Task: estimate the r2SCAN result for Au5Pt3 in P4/mmm, #123 (remark: without LO-TO splitting).
Answer: top optical phonon 164 cm-1

As measured, SnS2 (P-3m1) has a highest zone-centre phonon of 339 cm⁻¹ (single crystal, room-temperature far-infrared reflectivity).
Task: estimate the LDA result for SnS2 in P21/c (remark: without LO-TO splitting).
Answer: top optical phonon 373 cm-1

Q: What does PET-OMAD-S (machine-learned potential) give for HfN2W in P-6m2, #187 (remark: without LO-TO splitting)?
A: The top optical phonon is 588 cm-1.

Q: What does PBEsol give for TiYZr in P3m1, #156 (remark: without LO-TO splitting)?
A: The top optical phonon is 200 cm-1.